When a 2D slab of ordered GaTe0.5Se0.25S0.25 (-1% uniaxial strain along a shortest lattice vector) is calculated with HSE06@PBE, the calculated electronic band gap is 2.21 eV.

When a 2D slab of ReSeTe is calculated with GGA-PBE (remark: doubtful), the E_vac − EF is 4.13 eV.

We ran GGA-PBEsol on cubic Laves phase LaRh2 and found that its atomic volume is 18.1 Å³ per atom. In experiments on it, the volume is 18.49 Å³/atom (diffraction).

We ran r2SCAN+rVV10 on orthorhombic NbTi3C2Si2 (Pmm2) (+0.5% biaxial strain in the (010) plane) and found that its calculated electronic band gap is 0.00 eV.

When orthorhombic Au4In7Bi (Amm2) (+0.8% biaxial strain in the (100) plane) is calculated with GGA-PBE, the average DOS within approximately ±0.4 eV of the Fermi level is 0.356 states/eV per atom and the average in-plane normal stress (+ tensile, − compressive) is 0.708 GPa.

When orthorhombic Pd3Nb2Se8 (Pbam) (+1% biaxial strain in the (001) plane) is calculated with r²SCAN, the atomic volume is 23.8 Å³ per atom.

We ran GGA-PBE on tetragonal ordered Cd1.5Zn1.5P2 (P-42m) and found that its lattice parameter along the a axis is 5.999 Å, its unit-cell edge length c is 5.988 Å, its mass density is 5.066 g/cm^3 and its avg. NN distance rNN is 2.548 Å.

When hexagonal WReTe4 (P-6m2) (at 4 GPa) is calculated with rev-vdW-DF2, the lattice parameter along the a axis is 3.503 Å, the unit-cell edge length c is 13.33 Å, the mass density is 10.32 g/cm^3, the avg. NN distance rNN is 2.712 Å and the ⟨d⟩ from the W site to its 6 NNs is 2.728 Å.